an optimally tuned hybrid with spin-orbit coupling predicts that Ag$_2$S (space group #63) has a computed VBM–CBM gap of 1.66 eV. Experiment gives Ag2S (P21/c) a band gap of 0.92 eV. TASK gives In4SnSe4 (space group Pa-3) a computed VBM–CBM gap of 1.97 eV. As measured, it has a band gap of 1.6 eV (powder, diffuse reflectance UV-visible spectroscopy). DFT-HSE06 predicts that β-NaAlO$_2$ has a computed VBM–CBM gap of 5.70 eV. DFT-HSE06 predicts that ordered LiIn$_{0.5}$Al$_{0.5}$Se$_2$ (space group #82) has a computed VBM–CBM gap of 3.22 eV. r2SCANh predicts that ordered HgGe$_{0.5}$Si$_{0.5}$P$_2$ (space group #82) has a computed VBM–CBM gap of 1.52 eV. DFT-HSE06 gives LiCa$_2$Nb$_3$O$_{10}$ (space group #14) a computed VBM–CBM gap of 3.70 eV. DFT-HSE06 predicts that ordered Sb$_2$Te$_{1.5}$S$_{1.5}$ (space group #160) has a computed VBM–CBM gap of 0.46 eV. DFT-HSE06 predicts that InGeTe$_3$ (space group #162) has a computed VBM–CBM gap of 1.05 eV. DFT-HSE06 gives La$_2$O$_2$(O$_2$) (space group #12) a computed VBM–CBM gap of 5.28 eV. DFT-HSE06 predicts that Hg2Nb2O7 (space group Fd-3m) has a computed VBM–CBM gap of 2.05 eV. Experiment gives it a band gap of 1.8 eV. DFT-r2SCAN predicts that Sr3CdO4 (space group Pm-3m) has a computed VBM–CBM gap of 1.12 eV. r2SCAN+rVV10 predicts that NdW$_6$Se$_8$ (space group #148) (remark: 4f levels left out) has a computed VBM–CBM gap of 0.00 eV. DFT-HSE06 predicts that Ni(BF$_4$)F (space group #15) has a computed VBM–CBM gap of 5.81 eV. r2SCANh gives ordered MgSiAs$_{1.5}$P$_{0.5}$ (space group #5) a computed VBM–CBM gap of 1.96 eV. DFT-HSE06 predicts that SmScO3 (space group Pnma) (remark: 4f levels left out) has a computed VBM–CBM gap of 6.26 eV. Measurements on SmScO3 (Pnma) find an optical gap of 5.55 eV (from extrapolating the direct absorption edge, at an unstated temperature, by spectroscopic ellipsometry, on a film). r2SCAN+rVV10 gives LiBa$_2$CuN$_2$ (space group #136) a computed VBM–CBM gap of 0.00 eV. HSEsol predicts that ZrPtSn (space group F-43m) has a computed VBM–CBM gap of 1.35 eV. GW (G0W0@r2SCAN) gives Mg$_6$SiO$_8$ (space group #225) (start: r²SCAN) a computed VBM–CBM gap of 8.45 eV. DFT-HSE06 gives Cd$_3$BeTe$_4$ (space group #121) a computed VBM–CBM gap of 2.07 eV. DFT-HSE06 predicts that Bi$_3$AsS$_3$ (space group #11) (remark: without spin-orbit coupling) has a computed VBM–CBM gap of 0.74 eV. DD-r2SCANH with spin-orbit coupling predicts that Ca$_4$GeN$_4$ (space group #15) has a computed VBM–CBM gap of 3.61 eV. DFT-HSE06 predicts that Ag$_2$CdGeS$_4$ (space group #121) has a computed VBM–CBM gap of 1.66 eV. In the lab, Ag2CdGeS4 (Pna21) shows an optical gap of 2.32 eV (at an unstated temperature, by diffuse reflectance spectroscopy). DFT-HSE06 gives Mg$_2$CdO$_3$ (space group #164) a computed VBM–CBM gap of 3.69 eV. HSEsol gives Mg$_2$CdSe$_3$ (space group #9) a computed VBM–CBM gap of 2.79 eV. r2SCAN+rVV10 predicts that wurtzite LiBr has a computed VBM–CBM gap of 5.59 eV. In the lab, LiBr (NaCl structure, Fm-3m) shows a band gap of 7.6 eV. DFT-HSE06 predicts that SrZnOS (space group #63) has a computed VBM–CBM gap of 3.56 eV. DFT-HSE06 gives CaPbTe$_2$ (space group #123) a computed VBM–CBM gap of 1.43 eV. DFT-HSE06 predicts that scheelite-type PbMoO$_4$ has a computed VBM–CBM gap of 3.74 eV. DFT-r2SCAN gives NaSn$_5$ (space group #113) a computed VBM–CBM gap of 0.00 eV. DFT-r2SCAN gives ScHf$_4$TaGe$_4$ (space group #83) a computed VBM–CBM gap of 0.00 eV. DFT-HSE06 predicts that cubic HfV$_2$O$_7$ (space group #205) has a computed VBM–CBM gap of 4.14 eV. HSE06+D3 gives ilmenite-type MgGeO3 (space group R-3) a computed VBM–CBM gap of 6.25 eV. In experiments on MgGeO3 (Pbca), the optical gap is 5.68 eV (polycrystal, 295 K, diffuse reflectance).